Computed values

With r²SCAN, we obtain for tetragonal Ni$_2$Ga in I4/mcm (P = 8 GPa) (remark: without LO-TO splitting) an ω$_{max}$(Γ) of 384 cm^-1.
Calculations on rhombohedral ordered In$_{0.5}$Ga$_{0.5}$S in R3m (uniaxial strain ∥ [0001]: +1%, transverse dimensions constant) with r2SCAN+D3(BJ) (remark: without LO-TO splitting) yield an ω$_{max}$(Γ) of 340 cm^-1.
Calculations on hexagonal Sc$_3$IrRh$_2$Ga$_3$ in P$\bar{6}$2m with PET-OMAD-S (machine-learned potential) (remark: without LO-TO splitting) yield an ω$_{max}$(Γ) of 259 cm^-1.
Calculations on tetragonal LiBeAs in P4/nmm with GGA-PBEsol (remark: without LO-TO splitting) yield an ω$_{max}$(Γ) of 565 cm^-1.
With r²SCAN, we obtain for tetragonal GaP in P4$_2$/mnm (remark: without LO-TO splitting) an ω$_{max}$(Γ) of 399 cm^-1. As measured, GaP (zinc blende, F-43m) has a highest zone-centre phonon of 367 cm⁻¹ (Raman spectroscopy).
With HSE, we obtain for Co2GaGe2 in P-3m1 (remark: without LO-TO splitting) an ω$_{max}$(Γ) of 318 cm^-1.
Calculations on cubic Tl$_4$AsBi$_3$ in P$\bar{4}$3m with GGA-PBEsol (remark: without LO-TO splitting) yield an ω$_{max}$(Γ) of 157 cm^-1.
Calculations on tetragonal Mo$_2$IrNi in P4/mmm with GGA-PBEsol (remark: without LO-TO splitting) yield an ω$_{max}$(Γ) of 222 cm^-1.
With HSE, we obtain for tetragonal CaFe$_2$Al$_3$ in P4/mmm (remark: without LO-TO splitting) an ω$_{max}$(Γ) of 346 cm^-1.
Calculations on CsRbNa2S2 in P4mm with r²SCAN (remark: without LO-TO splitting) yield an ω$_{max}$(Γ) of 223 cm^-1.
With GGA-PBEsol, we obtain for tetragonal CaNiSn$_2$Ge in I4mm (remark: without LO-TO splitting) an ω$_{max}$(Γ) of 277 cm^-1.
With GGA-PBEsol, we obtain for monoclinic Ba$_2$CaWO$_6$ in C2/m (under uniaxial strain of +2% in the [001] direction) (remark: without LO-TO splitting) an ω$_{max}$(Γ) of 805 cm^-1. Experimentally, unstrained Ba2CaWO6 (I4/m) has a highest zone-centre phonon of 834 cm⁻¹ (powder, Raman).
With r²SCAN, we obtain for cubic WPt$_3$ in Pm$\bar{3}$m (at the lattice parameters of WNi$_3$) (remark: without LO-TO splitting) an ω$_{max}$(Γ) of 299 cm^-1.
With HISS, we obtain for trigonal Mg$_2$Cd$_2$SSe$_3$ in P3m1 (remark: without LO-TO splitting) an ω$_{max}$(Γ) of 363 cm^-1.
Calculations on monoclinic Hg$_2$Ag$_3$ in C2/m (at the lattice parameters of Au$_2$Ag$_3$) with r²SCAN (remark: without LO-TO splitting) yield an ω$_{max}$(Γ) of 154 cm^-1.
Calculations on cubic Gd$_3$ScS in Pm$\bar{3}$m with r²SCAN (remark: without LO-TO splitting) yield an ω$_{max}$(Γ) of 324 cm^-1.
With PET-MAD-S 1.6 (machine-learned potential), we obtain for orthorhombic Sr$_2$Au in Cmce (remark: without LO-TO splitting) an ω$_{max}$(Γ) of 113 cm^-1.
With r²SCAN, we obtain for MgGeAs2 in I-42d (at 3 GPa) (remark: without LO-TO splitting) an ω$_{max}$(Γ) of 313 cm^-1.
With SevenNet-l3i5 (machine-learned potential), we obtain for tetragonal Cs$_2$KOCl in P4/mmm (remark: without LO-TO splitting) an ω$_{max}$(Γ) of 242 cm^-1.
With PET-OMat-S (machine-learned potential), we obtain for orthorhombic Hf$_6$Nb$_2$VIn$_3$ in Cmmm (remark: without LO-TO splitting) an ω$_{max}$(Γ) of 180 cm^-1.
Calculations on tetragonal Al$_3$P$_2$As in I$\bar{4}$m2 (under biaxial strain of +0.5% in the (110) plane) with GGA-PBEsol (remark: without LO-TO splitting) yield an ω$_{max}$(Γ) of 435 cm^-1.
Calculations on tetragonal Be$_2$Mg$_2$OTe$_3$ in P$\bar{4}$m2 with MACE-MPA-0+D3(BJ) (machine-learned potential) (remark: without LO-TO splitting) yield an ω$_{max}$(Γ) of 465 cm^-1.
Calculations on BaMgB2O5 in No. 5 (+0.5% biaxial strain parallel to (100)) with r²SCAN (remark: without LO-TO splitting) yield an ω$_{max}$(Γ) of 1374 cm^-1.
With PET-OMat-S (machine-learned potential), we obtain for tetragonal RhCu in P4mm (remark: without LO-TO splitting) an ω$_{max}$(Γ) of 247 cm^-1.
Calculations on Ce3P4 in R-3m with GGA-PBEsol (remark: without LO-TO splitting) yield an ω$_{max}$(Γ) of 278 cm^-1.
With HSE, we obtain for tetragonal Hf$_5$Ni$_3$ in P4/mmm (remark: without LO-TO splitting) an ω$_{max}$(Γ) of 162 cm^-1.
Calculations on monoclinic Rb$_4$HClBr$_2$ in P2/m with SevenNet-0 (machine-learned potential) (remark: without LO-TO splitting) yield an ω$_{max}$(Γ) of 568 cm^-1.
Calculations on tetragonal TaVFe$_4$Ga$_2$ in I4/mmm with r²SCAN (remark: without LO-TO splitting) yield an ω$_{max}$(Γ) of 316 cm^-1.
Calculations on rhombohedral C$_5$N$_4$ in R3c with rVV10 (remark: without LO-TO splitting) yield an ω$_{max}$(Γ) of 2284 cm^-1.
With HSE, we obtain for tetragonal Bi$_2$O$_2$Te in I4/mmm (under biaxial strain of +0.8% in the (110) plane) (remark: without LO-TO splitting) an ω$_{max}$(Γ) of 403 cm^-1.
With GGA-PBEsol, we obtain for rhombohedral CsAcOSe in R3m (remark: without LO-TO splitting) an ω$_{max}$(Γ) of 275 cm^-1.
With r²SCAN, we obtain for orthorhombic Ba$_2$NaO$_3$ in Immm (remark: without LO-TO splitting) an ω$_{max}$(Γ) of 497 cm^-1.